Computed values

formula; space group; case; functional; remark; result; experiment
L12 TiCo3; Pm-3m; +1.5% biaxial strain in the (001) plane; WC; -; total magnetic moment per atom 0.68 μ_B/atom; -
AsCaMg2P; P3m1, no. 156; 3/3 SL; HSE06; -; computed band-gap energy 1.99 eV; -
Li3PTe4; P-43m, no. 215; -; PET-OMAD-S (machine-learned potential); -; cell volume per atom 38.0 Å³ per atom; -
InSbSn; P63mc, no. 186; under uniaxial strain of -2.4% in the [0001] direction; PBEsol; -; "strain energy 1.624 meV atom⁻¹; σ_uniaxial (tensile > 0) -0.807 GPa"; -
ordered Sc0.75In0.25N; I4/mmm, no. 139; under 1.5 GPa; HLE17; -; computed band-gap energy 1.07 eV; -
CdHgZn2Se4; P-42m; +3% shear strain between [110] and [001]; PBEsol; -; computed band-gap energy 0.28 eV; -
Mg2SnTe5Zn2; Imm2, no. 44; -; TASK; -; average electron effective mass 0.89 mₑ; -
In2MgSe2Te2; C2, no. 5; -; LDA; -; directional harmonic mean hole mass ⟨1/mh*⟩⁻¹ 0.243 mₑ; -
AgAu; P-6m2, no. 187; -; PBEsol; -; K0 145 GPa; -
potassium lanthanum fluoride (KLaF4); P4/mmm, no. 123; -; PET-MAD-S 1.6 (machine-learned potential); -; formation energy per atom -4.04 eV per atom; -
CInMo2; R3m, no. 160; -; HSE06; -; formation energy per atom -0.02 eV per atom; -
C2GeN2S2; P-1, no. 2; -; HSE06; -; computed band-gap energy 2.89 eV; -
RbBrF6; R-3m; +3% biaxial strain in the (10-10) plane; HSE06; -; computed band-gap energy 5.35 eV; -
Bi2OS2; P4/nmm; +3% biaxial strain in the (110) plane, other dimensions held; HSE06+D3; -; wavenumber of the lowest-lying optical phonon at the Brillouin zone centre (negative if imaginary) -119.0 cm^-1; -
Ir4La4NiPd; C2/m, no. 12; -; optB88-vdW; doubtful: it includes the strain energy of another functional's geometry; formation energy per atom -0.73 eV per atom; -
PtTeY2; R3m, no. 160; -; HSE12; -; "near-Fermi-level density of states (DOS, window half-width ≈ 0.2 eV) 0.220 states/eV per atom; average vF 5.189 10⁵ m/s"; -
CaIn2La4N2Sr; I4/mmm, no. 139; under uniaxial strain of +3.6% in the [110] direction; r²SCAN+SOC; -; cell volume per atom 27.4 Å³ per atom; -
C2CuHf4S; P-6m2, no. 187; -; optB88-vdW; -; cell volume per atom 15.2 Å³ per atom; -
gallium monoxide (GaO); Imm2, no. 44; under uniaxial strain of -0.5% in the [010] direction; MACE-MPA-0 (machine-learned potential); -; "strain energy 0.118 meV atom⁻¹; σ_uniaxial (tensile > 0) -0.480 GPa"; -
La2PtZnSi2; P-6m2; -; PBEsol; -; "single-crystal elastic constant C33 113.0 GPa; single-crystal elastic constant C44 45.96 GPa; direction-averaged ωp 2.700 eV; basal-plane Drude plasma energy ħω_p 3.054 eV; Drude ħω_p (c-axis component) 1.792 eV; bulk resistivity × MFP, directional mean 19.15 10⁻¹⁶ Ω m²"; -
BaLa3Pd; Pm-3m, no. 221; -; TPSS; -; formation energy per atom -0.07 eV per atom; -
Na2S3SeSnZr; Pm, no. 6; -; PBEsol; -; "transverse elastic wave velocity in the polycrystal 2.644 km/s; Debye temperature (elastic) 310.5 K"; -
gallium(II) sulfide (GaS); Pnnm, no. 58; -; RS-DDH; -; computed smallest direct gap 3.096 eV; GaS (P63/mmc): smallest direct gap = 3.05 eV
FePt2Ni; P4/mmm; +1% biaxial strain in the (001) plane, other dimensions held; r2SCAN; without LO-TO splitting; top zone-centre optical mode 220 cm^-1; -